[r²SCAN+D3(BJ)] PtTe in R-3m, (10-10) in-plane biaxial strain of -2.4%: density of states within about 0.2 eV of the Fermi level = 0.444 states/eV per atom, mean Fermi velocity = 8.554 10⁵ m/s, energy relative to the unstrained cell = 8.371 meV/atom, mean in-plane stress, positive in tension = -2.401 GPa
[HSE06@PBE] TaNaO3 in Pnma: calculated smallest direct gap = 4.090 eV; vs measured: band gap 4.0 eV (perovskite, approximate)
[HSE06@PBE] ZrPbO3 in Pnma: calculated band gap = 3.80 eV
[EAM (force field)] Co6MoW in P-6m2, (11-20) in-plane biaxial strain of -0.8%: energy relative to the unstrained cell = -55.38 meV/atom, mean in-plane stress, positive in tension = 4.853 GPa
[PET-OMat-S+D3(BJ) (machine-learned potential)] GaIn3TeSe3 in P3m1: shear modulus (Hill average) = 14.06 GPa, Young's modulus (Hill average) = 36.06 GPa, elastic constant C11 = 61.75 GPa, elastic constant C12 = 21.84 GPa, elastic constant C13 = 12.93 GPa, elastic constant C33 = 39.08 GPa
[optB88-vdW] SiSSe in P3m1 (remark: doubtful): hole mass (harmonic mean over directions) = 0.601 m_e
[PET-OMAD-S (machine-learned potential)] Cr2Nb2CN in P4mm: volume = 11.1 Å³ per atom
[LDA] SnGaMn6 in P-6m2, +1.6% strain applied along the [0001] axis: magnetic moment = 0.91 μB per atom
[PBEsol] Sr3AsCl3 in Pm-3m: hole mass (harmonic mean over directions) = 0.359 m_e, shear modulus (Hill average) = 22.36 GPa, Young's modulus (Hill average) = 55.34 GPa, elastic constant C11 = 86.22 GPa, elastic constant C12 = 9.59 GPa
[PBEsol] CdCrTe2 in R3m: magnetic moment = 1.00 μB per atom
[PBEsol] NiPd2Ge2Si in P-4m2: density of states within about 0.2 eV of the Fermi level = 0.305 states/eV per atom
[PBE] Pt3CoFe4 in I4/mmm: lattice constant a = 3.811 Å, lattice constant c = 14.73 Å, density = 13.46 g/cm³, mean distance to the nearest neighbour = 2.629 Å, shortest distance from Co to its first shell of neighbours = 2.607 Å, longest distance from Co to its first shell of neighbours = 2.695 Å
[LDA] CuAgS in P4/nmm, pressurized to 4 GPa (remark: doubtful): density of states within about 0.2 eV of the Fermi level = 0.080 states/eV per atom
[PBE] Zn5CuO6 in P-4m2: volume = 12.3 Å³ per atom
[PET-OMat-S (machine-learned potential)] Co2Ge in Pnma: volume = 11.6 Å³ per atom
[PBEsol] TiZrPb2O6 in Amm2: lattice constant a = 4.021 Å, lattice constant b = 8.008 Å, lattice constant c = 8.368 Å, density = 8.006 g/cm³, mean distance to the nearest neighbour = 2.039 Å
[MACE-MPA-0 (machine-learned potential)] NbTaSi2 in R-3m: bulk modulus = 115 GPa
[PBE+D3(BJ)] Pb3CdO4 in P4mm, lattice parameters set to CdSn3O4 values: hole mass (harmonic mean over directions) = 0.904 m_e
[PBE] SnGe2Si7 in R3m, (0001) in-plane biaxial strain of +0.75%: volume = 22.7 Å³ per atom
[optB86b-vdW] Ni2CoSi6 in Immm, (001) in-plane biaxial strain of -1.5%: density of states within about 0.2 eV of the Fermi level = 0.142 states/eV per atom
[Tersoff (force field)] SiGe in Ama2, -0.8% strain applied along the [100] axis: energy relative to the unstrained cell = 0.616 meV/atom, uniaxial stress, positive in tension = -1.151 GPa
[LDA] Cd4MgSe2Te3 in I-4m2, +0.75% strain applied along the [110] axis: hole mass (harmonic mean over directions) = 0.186 m_e, energy relative to the unstrained cell = 0.152 meV/atom, uniaxial stress, positive in tension = 0.214 GPa
[LDA] NbFeO4 in Cmmm, (010)-layered antiferromagnetic order: volume = 10.6 Å³ per atom; vs measured: NbFeO4 (P2/c): volume 10.82 Å³/atom (diffraction)
[GLLB-SC] hexagonal ZnS, +3% strain applied along the [1-100] axis: calculated smallest direct gap = 3.385 eV; vs measured: unstrained ZnS (2H, P63mc): band gap 3.91 eV (2 K, gap at Gamma)
[PET-MAD-S 1.6 (machine-learned potential)] Mo3W in P2/m: lowest optical phonon at the zone centre (negative if imaginary) = 113.0 cm⁻¹
[PBEsol] RhCu in P3m1: volume = 12.7 Å³ per atom
[PBEsol] tetragonal ZrO2, -2.25% strain applied along the [110] axis: volume = 11.0 Å³ per atom; vs measured: unstrained ZrO2 (P42/nmc): volume 11.13 Å³/atom (diffraction)
[SevenNet-0+D3(BJ) (machine-learned potential)] SnBaP2O8 in C2/m, uniaxial strain ∥ [001]: +2.4%, transverse dimensions constant: energy relative to the unstrained cell = 2.981 meV/atom, uniaxial stress, positive in tension = 2.682 GPa
[PBE] MgZn3O4 in I-42m, +1.5% biaxial strain in the (001) plane, other dimensions held: lowest optical phonon at the zone centre (negative if imaginary) = 138.7 cm⁻¹
[r2SCAN] beta-HgCu2I4: volume = 33.4 Å³ per atom; vs measured: volume 32.45 Å³/atom (diffraction)
[PBE+D3] SnAu in R-3m: formation energy = -0.16 eV per atom; vs measured: SnAu (P63/mmc): formation enthalpy -30.51 kJ/mol (273 K, liquid-metal solution calorimetry)
[SevenNet-l3i5+D3(BJ) (machine-learned potential)] Mg2SbI in R3m (remark: without LO-TO splitting): highest zone-center phonon = 293 cm⁻¹